DFT results

Crystal  Symmetry  System  Functional  Result  measured
rhombohedral TiHfSc3N5  R3m, no. 160  -  r2SCAN  V/N 11.0 Å3/atom  -
hexagonal caesium dithionate (10-11)  P63mc, no. 186  -  r2SCAN+rVV10  γ_surf 0.32 J/m^2  -
cubic Tc4K3O12  Im-3m, no. 229  spin-orbit: if heavy  r2SCAN  minimum over directions of the phonon-limited resistivity ρ at 300 K (r2SCAN, with SOC correction if any) 7.16 μΩ cm; r2SCAN electrical resistivity anisotropy ratio (max/min, including any SOC correction) 1.00; phonon-limited resistivity at 77 K from the Ziman formula (r2SCAN, including any spin-orbit correction) 0.29 μΩ cm; temperature coefficient of the phonon-limited resistivity at 300 K (r2SCAN, with any spin-orbit correction) 0.537 % per K; Drude relaxation time at 300 K (r2SCAN, with any spin-orbit correction) 23.2 fs; ω_p (r2SCAN + SOC correction, if any) 5.42 eV  -
tetragonal PbCm2S4  I-42d, no. 122  -  HSE06  formation energy per atom -1.68 eV atom⁻¹  -
cubic ordered LiCu2Ge0.25Si0.75  Pm-3m, no. 221  -  r2SCAN  K_0 113 GPa  -
Mg3CdSb8  C222  temperature: 600, bands: hse06, carriers: holes, doping: 19  phonons at Γ and the response to a field (r2SCAN+rVV10)  static dielectric constant used in AMSET 18.7; effective polar phonon frequency in energy units 16 meV  -
RuN3Cl2  C2/m  (001) surface  r2SCAN+rVV10  IP 6.08 eV  -
ε-trinickel nitride (11-21)  -  spin polarisation off  r2SCAN  γ_surf 1.73 J/m^2  -
trigonal Ba5C24F8  P-3, no. 147  -  r2SCAN  formation energy per atom -1.36 eV atom⁻¹  -
wurtzite lithium fluoride  P63mc, no. 186  -  HSEsol  calculated smallest direct band-gap energy E_g,dir 9.97 eV; ρ 2.22 g/cm3; decomposition energy (negative if stable) 23 meV per atom  LiF (Fm-3m): band gap 13.7 eV (single crystal, optical absorption); LiF (cubic, Fm-3m): density 2.64 g/cm³ (298 K)
tetragonal gallium antimonate  I41md, no. 109  temperature: 300  HSE06  lattice part of the thermal conductivity parallel to c at 300 K (Boltzmann transport theory, HSE06 hybrid DFT) 28.60 W m⁻¹ K⁻¹  -
orthorhombic GeWO4  Pna21, no. 33  start: r²SCAN  GW (G₀W₀@r2SCAN)  calculated band gap 2.68 eV  -
tetragonal IrTi  P4/mmm, no. 123  -  r2SCAN  magnetization M 0.00 μ_B/atom  -
cubic Sc3LuO6  Ia-3, no. 206  -  PBE0  ε_inf 3.86; lowest zone-center optical phonon frequency 86 cm⁻¹; highest Γ-point phonon frequency including LO–TO splitting 709 cm⁻¹  -
orthorhombic Ga4PbGe3Sb4O24  Pmm2, no. 25  temperature: 300, bands: hse06, carriers: electrons, doping: 19  AMSET (r2SCAN's bands fitted to HSE06's, with spin-orbit coupling)  AMSET-calculated electron mobility μ_e at 300 K 262 cm²/(V s); electron drift mobility along the second-best axis at T = 300 K from AMSET 245 cm²/(V s); POP share of the total electron scattering rate at 300 K (pure crystal) 95 %; intrinsic electron–polar-phonon scattering rate at 300 K 25.3 per ps; μ_e (n = 10¹⁹ cm⁻³, 300 K, AMSET) 180 cm²/(V s); electrical conductivity at an electron concentration of 10¹⁹ cm⁻³ and 300 K (AMSET) 289 S/cm  -
Co2FeGa  Fm-3m  -  r2SCAN  formation energy per atom -0.25 eV atom⁻¹  formation enthalpy -103.2 kJ/mol (powder, 298 K, high-temperature direct synthesis calorimetry)